Calculations on OsO2Cl2 (space group I4/mmm, tetragonal) with r2SCAN+D3(BJ) yield a lattice constant a of 3.692 Å, a lattice constant c of 14.08 Å, a density of 5.071 g/cm³, a mean distance to the nearest neighbour of 2.035 Å and a mean spacing of the layers of 7.041 Å.
Calculations on AlGa4In3As8 (space group Amm2, orthorhombic) with DFT (PBEsol) yield a lattice constant a of 8.226 Å, a lattice constant b of 8.218 Å and a lattice constant c of 11.66 Å.
With DFT (r2SCAN), we obtain for Co replacing vanadium in B2 RuV (space group Pm-3m, cubic) (1 out of 16) (remark: doubtful: the cells may be in different spin or electronic states, so their differences needn't come from the stated change) a lattice constant a of 2.988 Å, a mean distance from the doped site to its 8 nearest neighbours of 2.638 Å and a change in volume per atom of 0.171 %.
With DFT (r2SCAN), we obtain for CoNi3GeSi3 (space group Pmm2) a lattice constant a of 3.136 Å, a lattice constant b of 6.300 Å and a lattice constant c of 4.708 Å.
Calculations on Ti2CO (space group I41/amd) with DFT (r2SCAN) yield a lattice constant a of 4.274 Å, a lattice constant c of 8.726 Å, a density of 5.156 g/cm³, a mean distance to the nearest neighbour of 2.078 Å and a shortest distance between two atoms of 2.056 Å.
With DFT (r2SCAN), we obtain for Ca5Ag (space group P4/mmm) a lattice constant a of 3.813 Å, a lattice constant c of 15.16 Å, a density of 2.322 g/cm³, a mean distance to the nearest neighbour of 3.517 Å and a shortest distance between two atoms of 3.220 Å.
With DFT (r2SCAN), we obtain for Ge replacing P in CuAg2PSe4 (space group I-4, tetragonal) (1 out of 5) a lattice constant a of 5.922 Å, a lattice constant c of 10.70 Å, a mean distance from the doped site to its 4 nearest neighbours of 2.381 Å and a change in volume per atom of 0.574 %.
With DFT (r2SCAN), we obtain for WPtNi2 (space group I-4m2) a lattice constant a of 3.653 Å and a lattice constant c of 7.704 Å.
Calculations on Cu substituting for Sn in Sn2As2Se5 (space group P-3m1) (1 in 8) with r2SCAN+rVV10 yield a lattice constant a of 3.932 Å, a lattice constant c of 16.26 Å, a mean distance from the doped site to its 6 nearest neighbours of 2.892 Å and a change in volume per atom of -1.542 %.
Calculations on ZnAuTi4 (space group P4/mmm, tetragonal) with DFT (r2SCAN) yield a lattice constant a of 3.034 Å, a lattice constant c of 10.75 Å, a density of 7.612 g/cm³, a mean distance to the nearest neighbour of 2.778 Å and a shortest distance between two atoms of 2.737 Å.
Experiment gives GaSe (R3m) a = 3.747, c = 23.91 Å (γ). With rev-vdW-DF2, we obtain for γ-GaSe (space group R3m, rhombohedral) a lattice constant a of 3.792 Å and a lattice constant c of 24.01 Å.
With DFT (r2SCAN), we obtain for Sb substituting for Se (next to 4 Ca and 1 Sn) in Ca2SnSe4 (space group Pbam) (1 in 16) a lattice constant a of 7.795 Å, a lattice constant b of 11.59 Å, a lattice constant c of 4.215 Å, a mean distance from the doped site to its 5 nearest neighbours of 2.979 Å and a change in volume per atom of 3.491 %.
Calculations on Fe replacing Rh in skutterudite RhP3 (1 out of 8) with DFT (r2SCAN) yield a lattice constant a of 7.984 Å, a mean distance from the doped site to its 6 nearest neighbours of 2.243 Å and a change in volume per atom of -1.586 %.
Calculations on Ti6In2N (space group P-3m1) with DFT (r2SCAN) yield a lattice constant a of 5.932 Å, a lattice constant c of 4.792 Å, a density of 6.035 g/cm³, a mean distance to the nearest neighbour of 2.274 Å and a shortest distance between two atoms of 2.080 Å.
Calculations on Be2SSe (space group P-4m2) with hybrid DFT (HSE06) yield a lattice constant a of 3.536 Å and a lattice constant c of 4.998 Å.
With DFT (r2SCAN), we obtain for Rb2Ag2SeTe (space group P-6m2) a lattice constant a of 4.704 Å and a lattice constant c of 10.06 Å.
With DFT (r2SCAN), we obtain for InAu12Pd3 (space group P4/mmm, tetragonal) a lattice constant a of 4.092 Å and a lattice constant c of 16.43 Å.
Calculations on ZnCd5Se3Te3 (space group Pm) with DFT (PBEsol) yield a lattice constant a of 7.614 Å, a lattice constant b of 4.392 Å, a lattice constant c of 10.79 Å, a density of 5.738 g/cm³, a mean distance to the nearest neighbour of 2.645 Å and a β of the conventional cell of 90.10 °.
Calculations on Ge replacing Si in Li2SiO3 (space group Cmc2_1, orthorhombic) (1 out of 6) with DFT (r2SCAN) yield a lattice constant a of 9.386 Å, a lattice constant b of 5.369 Å, a lattice constant c of 4.693 Å, a mean distance from the doped site to its 4 nearest neighbours of 1.760 Å and a change in volume per atom of 1.409 %.
Calculations on Zr replacing Ni in Ni2SiO4 (space group Fd-3m, cubic) (1 out of 16) with DFT (r2SCAN) yield a lattice constant a of 8.099 Å, a mean distance from the doped site to its 6 nearest neighbours of 2.107 Å and a change in volume per atom of 2.149 %.
With DFT (PBEsol), we obtain for Sn replacing As in SbAs2Se6 (space group C2/c, monoclinic) (1 out of 8) a lattice constant a of 13.87 Å, a lattice constant b of 10.44 Å, a lattice constant c of 6.890 Å, a mean distance from the doped site to its 6 nearest neighbours of 2.785 Å and a change in volume per atom of 1.232 %.
Calculations on Sr substituting for Ba (11-fold site) in Ba2PN3 (space group P-1) (1 in 12) with hybrid DFT (HSE06) yield a lattice constant a of 5.897 Å, a lattice constant b of 6.188 Å, a lattice constant c of 6.939 Å, a mean distance from the doped site to its 11 nearest neighbours of 2.976 Å and a change in volume per atom of -1.227 %.
With DFT (PBEsol), we obtain for AlGa2CoIr2Ti3 (space group Amm2, orthorhombic) a lattice constant a of 2.929 Å, a lattice constant b of 12.34 Å, a lattice constant c of 7.097 Å, a density of 9.755 g/cm³, a mean distance to the nearest neighbour of 2.542 Å and a mean distance from Ga to its 12 nearest neighbours of 2.744 Å.
With DFT (r2SCAN), we obtain for TaRuNiCu (space group Pmmm) a lattice constant a of 3.499 Å, a lattice constant b of 3.791 Å and a lattice constant c of 3.974 Å.
With DFT (r2SCAN), we obtain for Sb substituting for S (next to 1 In, 2 Mg and 1 Sc) in MgScInS4 (space group Imma) (1 in 16) a lattice constant a of 7.514 Å, a lattice constant b of 7.653 Å, a lattice constant c of 10.93 Å, a mean distance from the doped site to its 4 nearest neighbours of 2.805 Å and a change in volume per atom of 2.685 %.
With DFT (PBEsol), we obtain for Ni5Pt2 (space group I4/mmm, tetragonal) a lattice constant a of 2.636 Å, a lattice constant c of 23.91 Å, a density of 13.67 g/cm³, a mean distance to the nearest neighbour of 2.476 Å and a shortest distance between two atoms of 2.428 Å.
Calculations on Ag replacing Pd in CsCl-type PdSc (12.5% Ag doping) with DFT (r2SCAN) yield a lattice constant a of 3.310 Å and a change in volume per atom of 1.612 %.
Measurements on ZrCaO3 (Pnma) find a = 5.759, b = 8.007, c = 5.583 Å (diffraction, on the paper's own axes) and a density of 4.621 g/cm³ (perovskite type, X-ray cell volume). With hybrid DFT (HSE06), we obtain for lakargiite (ZrCaO3) a lattice constant a of 5.757 Å, a lattice constant b of 8.004 Å, a lattice constant c of 5.576 Å, a density of 4.635 g/cm³, a mean distance to the nearest neighbour of 2.139 Å and a shortest distance between two atoms of 2.089 Å.
Calculations on Rh5Sr2Ge4 (space group Fmmm, orthorhombic) with DFT (r2SCAN) yield a lattice constant a of 5.783 Å, a lattice constant b of 10.11 Å and a lattice constant c of 14.22 Å.
Calculations on Ni6Zn2N (space group Fm-3m) with DFT (r2SCAN) yield a lattice constant a of 7.231 Å, a density of 8.730 g/cm³, a mean distance to the nearest neighbour of 2.007 Å and a shortest distance between two atoms of 1.850 Å.
Calculations on I replacing Te (site 2 of 4) in Mo3NbSe4Te4 (space group P3m1, trigonal) (25% I doping) with r2SCAN+rVV10 yield a lattice constant a of 3.453 Å, a lattice constant c of 27.36 Å, a mean distance from the doped site to its 3 nearest neighbours of 2.806 Å and a change in volume per atom of 0.468 %.
With DFT (r2SCAN), we obtain for P substituting for Sb in ThRhSb (space group F-43m) (1 in 8) a lattice constant a of 6.669 Å, a mean distance from the doped site to its 4 nearest neighbours of 2.868 Å and a change in volume per atom of -1.518 %.